Simulation summary

Within PET-MAD-S 1.6 (machine-learned potential), AuAg9InBi (space group No. 38) is found to have a volume of 18.8 Å³ per atom. Within DFT (PBE), the YAlO3 (11-20) surface (space group No. 167) (10.5 Å film) (remark: doubtful: it includes the strain energy of another functional's geometry) is found to have a surface energy of 1.19 J/m². Within DFT (PBE), a (100) film of Pt2GeSi (about 8 Å thick ({110} on the underlying tetragonal axes), with Sn for the outermost Ge) is found to have a density of states within about 0.2 eV of the Fermi level of 0.366 states/eV per atom. Within DFT (r2SCAN), the In2GaSb3 (100) surface (space group No. 44) (4.5 Å film) is found to have an electron affinity of 3.76 eV. Within DFT (PBEsol), the Ru2ZnGe (110) surface (space group No. 123) (4.2 Å film) is found to have a density of states within about 0.2 eV of the Fermi level of 1.420 states/eV per atom. Within PBE+D3(BJ), the Al2NP (11-20) surface (space group No. 160) (3.4 Å film) is found to have an ionization potential of 6.06 eV. The (010) surface of ZrTiO4 (space group Pc) (9.9 Å film) was studied in DFT (PBE), where its ionization potential equals 7.56 eV. Within DFT (PBE), the AuCuFe2Bi2 (001) surface (space group No. 115) (7.6 Å film) is found to have a density of states within about 0.2 eV of the Fermi level of 1.040 states/eV per atom, a spin polarisation near the Fermi level of -62.71 % and a largest spin moment on one atom of 2.655 μB. Within PBE+D3, the V_{Se}^0 defect (site 2 of 2) in rhombohedral InSe (28-atom cell, Se-rich) (remark: doubtful: it includes the strain energy of another functional's geometry) is found to have a defect formation energy of 2.18 eV. A neutral Si interstitial in GeSi2 (space group P-3m1) (under -1.2% of biaxial strain in the (0001) plane ({111} on the underlying cubic axes), 54-atom cell) was studied in DFT (PBEsol), where its largest shift of a host atom equals 0.109 Å. Y3TlZnAs3P (space group No. 160) was studied in DFT (PBE), where its volume equals 32.0 Å³ per atom. Within DFT (r2SCAN), a sheet of B2PN is found to have an electron affinity of 2.93 eV. O substituting for B (site 6 of 8) in W3MoB8 (space group P3m1) (12.5% O) was studied in DFT (PBE), where its lattice constant a equals 3.019 Å and its mean distance from the doped site to its 3 nearest neighbours equals 2.091 Å. rhombohedral CrCl3 (space group R-3) was studied in DFT (LDA), where its largest spin moment on one atom equals 3.123 μB. As measured, it has an ordered moment of 2.86 μB (for Cr, at 5.5 K, by neutron diffraction, on a single crystal). Within DFT (PBE), the (0001) surface of ilmenite CdSnO3 (space group R-3) (20.0 Å film) (remark: doubtful: it includes the strain energy of another functional's geometry) is found to have a surface energy of 0.48 J/m². Within DFT (PBEsol), CuSn4 (space group No. 68) is found to have an energy of formation of -0.03 eV per atom. the MgInAlO4 (11-20) surface (space group No. 160) (6.6 Å film) was studied in PBE+D3(BJ), where its electron affinity equals 3.96 eV. Within PBE+D3(BJ), NbMoS4 (space group No. 164) is found to have a lattice constant a of 3.224 Å and a lattice constant c of 23.90 Å. The Ba_{Rb} defect in bcc Rb (1 in 32) was studied in MACE-MPA-0 (machine-learned potential), where its substitution energy equals 0.57 eV. Within DFT (PBE), Li substituting for Sn in SnC (space group Fm-3m) (1 in 16) is found to have a substitution energy of -0.22 eV. A neutral Sb-on-B antisite in GaBSb2 (space group R3m) (28-atom cell, from the pure elements) was studied in MACE-MPA-0 (machine-learned potential), where its defect formation energy equals -0.75 eV. the InGaAlP3 (11-20) surface (space group No. 156) (5.9 Å film) was studied in DFT (PBEsol), where its surface energy equals 0.85 J/m². A 2D slab of In6Se5S (space group No. 8) (2 layers) was studied in r²SCAN+rVV10, where its mean electron mass equals 0.18 electron masses. Within PBE+D3, the delafossite CuInO2 (11-20) surface (space group No. 166) (10.1 Å film) is found to have an electron affinity of 4.52 eV.